Computed values

CaPuV2O8 (I-4m2) by r2SCAN+U -> mean atomic volume 13.6 Å^3/atom
SrMgAu4Zn2 (R-3m) by DFT-r2SCAN -> mean atomic volume 19.9 Å^3/atom
triclinic GaTeSe₂ (P1, no. 1) by r2SCAN+rVV10 -> mean atomic volume 29.8 Å^3/atom
rhombohedral RaSrSe₂ (R3̄m, no. 166) by r2SCAN+rVV10 -> mean atomic volume 34.7 Å^3/atom
BSCCO-2212 (Sr₂CaBi₂Cu₂O₈) (Ccc2, no. 37) by r2SCAN+U+rVV10 -> mean atomic volume 15.1 Å^3/atom
tetragonal FrNaF₂ (P4/nmm, no. 129) by DFT-r2SCAN -> mean atomic volume 20.5 Å^3/atom
monoclinic CsSb₂ (C2/m, no. 12) by r2SCAN+rVV10 -> mean atomic volume 43.0 Å^3/atom
tetragonal Y₅Sc₄Ga₄ (I4/m, no. 87) by DFT-r2SCAN -> mean atomic volume 24.6 Å^3/atom
BiInSnCl6 (P-31c) by r2SCAN+rVV10 -> mean atomic volume 32.5 Å^3/atom
C14H20N6NiS4 (P-1) by r2SCAN+rVV10 -> mean atomic volume 11.1 Å^3/atom; vs experiment: volume 11.80 Å³/atom (293 K, diffraction)
CuP2O6 (C2/c) by DFT-r2SCAN -> mean atomic volume 11.3 Å^3/atom
BaCaFe4O7 (Cc) by r2SCAN+U -> mean atomic volume 14.0 Å^3/atom